DFT results

With r2SCAN, we obtain for Pb$_{2}$GeSi$_{5}$ (Cmm2) a V/N of 24.7 Å³ per atom. Calculations on a sheet of BN (+1% biaxial strain in its plane) with PBEsol yield a computed energy gap of 4.56 eV. Calculations on ScInGaN$_{3}$ (P3m1) ((10-10) biaxial strain, ε = -2.4%) with SCAN (remark: doubtful: the cell isn't fully relaxed) yield a directionally averaged hole effective mass (harmonic mean) of 0.665 m_0, an elastic strain energy of 17.77 meV/atom and a half-trace of the in-plane stress tensor (compression negative) of -10.69 GPa. Calculations on SnSiO4 (P2) (+2% biaxial strain in the (001) plane) with rigid-ion Morse (force field) yield an elastic strain energy of 1.088 meV/atom and a half-trace of the in-plane stress tensor (compression negative) of 0.502 GPa. With PBEsol, we obtain for Li2HfWO6 (P4/m) a compression modulus of 146 GPa. With PBE, we obtain for Cr$_{6}$BC$_{3}$ (Amm2) a magnetization M of 0.00 μB per atom. With PBEsol, we obtain for ScGaAlN$_{3}$ (P3m1) a G$_{H}$ of 58.38 GPa, a VRH Young's modulus of 157.3 GPa, a second-order elastic constant C$_{11}$ of 297.1 GPa, a second-order elastic constant C$_{12}$ of 116.1 GPa and a second-order elastic constant C$_{13}$ of 92.98 GPa. With PBE0@PBE, we obtain for W2MoO9 (Cmmm) (+3.38% shear strain between [010] and [100]) a computed direct band gap of 3.124 eV. With SevenNet-0 (machine-learned potential), we obtain for CoAl2 (P-3m1) (remark: without LO-TO splitting) an ω$_{max}$(Γ) of 352 1/cm. Calculations on Mg2GeSiO6 (R3) with r2SCAN yield a computed energy gap of 5.12 eV. Calculations on CdZn$_{5}$S$_{6}$ (P3m1) with Stillinger-Weber (force field) yield a V/N of 20.6 Å³ per atom. With optB88-vdW, we obtain for TaNbAs$_{2}$ (Imm2) ((001) biaxial strain, ε = -1%) an elastic strain energy of 3.335 meV/atom and a half-trace of the in-plane stress tensor (compression negative) of -2.993 GPa. Calculations on Na$_{4}$TiSiF$_{12}$ (R-3m) with PBEsol yield a V/N of 12.5 Å³ per atom. Calculations on W4SSe7 (P3m1) (+1.2% uniaxial strain along [1-100]) with PET-MAD-S 1.6+D3(BJ) (machine-learned potential) yield a V/N of 20.6 Å³ per atom. With PBEsol, we obtain for Hf$_{3}$TaC$_{4}$ (P4/mmm) a formation energy per atom of -0.94 eV/atom. Calculations on BiRuFe2O6 (R3) with AM05 yield a magnetization M of 0.10 μB per atom. Calculations on HgZn$_{3}$S$_{4}$ (P3m1) with PBE yield a V/N of 21.4 Å³ per atom. With r2SCAN, we obtain for fcc Ir a compression modulus of 379 GPa. In the lab, it shows a bulk modulus of 364 GPa. With rev-vdW-DF2, we obtain for MoVS$_{4}$ (P-6m2) a calculated density of 4.365 g/cc, an average distance from each atom to its closest neighbor of 2.380 Å, an a of 3.164 Å, a length of lattice vector c of 12.07 Å and an average S-site bond length (3 nearest neighbors) of 2.380 Å. With r2SCAN, we obtain for InScAl$_{2}$Sb$_{4}$ (Pmm2) a m$_{e}$* of 0.59 m_0. Calculations on MgZn$_{2}$O$_{3}$ (R3) with revTPSS yield a directionally averaged hole effective mass (harmonic mean) of 0.668 m_0. With PBE0@PBE, we obtain for a sheet of BiSb3S6 (+0.5% uniaxial strain in its plane, at right angles to a shortest lattice vector) (remark: doubtful) an electron affinity (EA) of 3.29 eV. With r2SCAN, we obtain for Sr$_{2}$MnO$_{3}$ (C2/c) a largest local magnetic moment (spin contribution) of 4.210 μ_B. Calculations on Li$_{3}$As (Fm-3m) with PBE yield a compression modulus of 39 GPa. Calculations on TiMoN (I-4m2) ((001) biaxial strain, ε = +1.6%) with PET-OMat-S (machine-learned potential) yield a V/N of 12.4 Å³ per atom. With PBE, we obtain for EuRh2As2 (I4/mmm) (on the lattice of EuFe2As2) a largest local magnetic moment (spin contribution) of 6.460 μ_B. Calculations on Hf$_{2}$Zr$_{4}$C$_{3}$N$_{3}$ (Cm) with PBEsol yield a N(E) within ~0.4 eV of E$_{F}$ of 0.253 states/eV per atom. Calculations on HfZr$_{2}$CN$_{2}$ (P3m1) with PBE yield a min. optical phonon freq. at Γ (imag. as negative) of 119.2 1/cm. Calculations on V$_{3}$CB$_{2}$ (Amm2) with r2SCAN yield a calculated density of 5.292 g/cc, an average distance from each atom to its closest neighbor of 1.873 Å, an a of 6.171 Å, a unit cell dimension b of 7.335 Å, a length of lattice vector c of 5.170 Å and a V-site bond distance averaged over the first neighbor shell of 2.194 Å. Calculations on lonsdaleite Ge (at 1.5 GPa) with PBEsol yield an a of 3.969 Å, a length of lattice vector c of 6.533 Å, a calculated density of 5.412 g/cc, an average distance from each atom to its closest neighbor of 2.434 Å, a minimum first-shell coordination distance d$_{min}$ of Ge of 2.434 Å and a largest Ge–ligand distance in the first coordination shell of 2.446 Å. In the lab, Ge (P63/mmc) shows a = 3.986, c = 6.577 Å (nanostructure, synchrotron X-ray diffraction). In the lab, Ge (diamond cubic, Fd-3m) at ambient pressure shows a density of 5.323 g/cm³ (293 K). Calculations on Mg10LiPb (P-62m) with PET-OMat-S (machine-learned potential) yield a G$_{H}$ of 14.97 GPa, a VRH Young's modulus of 38.80 GPa, a second-order elastic constant C$_{11}$ of 51.51 GPa, a second-order elastic constant C$_{12}$ of 24.02 GPa, a second-order elastic constant C$_{13}$ of 19.44 GPa and a second-order elastic constant C$_{33}$ of 56.03 GPa. With r2SCAN, we obtain for Pd$_{8}$Pb$_{3}$Si (P-6m2) (at 8 GPa) a ΔV/V of -5.438 %.